Sr3P4 (Fdd2): calculated and measured properties

Volume: expt.: 25.90 Å³/atom (diffraction) | calculated: SevenNet-0 (machine-learned potential) 26.36 Å³/atom; PET-MAD-S 1.6+D3(BJ) (machine-learned potential) 25.49 Å³/atom; HSE06 hybrid DFT 26 Å³/atom; r2SCAN+rVV10 25.74 Å³/atom; GGA-PBE 26.55 Å³/atom; GGA-PBEsol 25.16 Å³/atom; PET-OMAD-S (machine-learned potential) 25.05 Å³/atom; PET-OMat-S (machine-learned potential) 26.36 Å³/atom; MACE-MPA-0 (machine-learned potential) 26.12 Å³/atom; r2SCAN meta-GGA 26.12 Å³/atom; PET-OMAD-S+D3(BJ) (machine-learned potential) 23.86 Å³/atom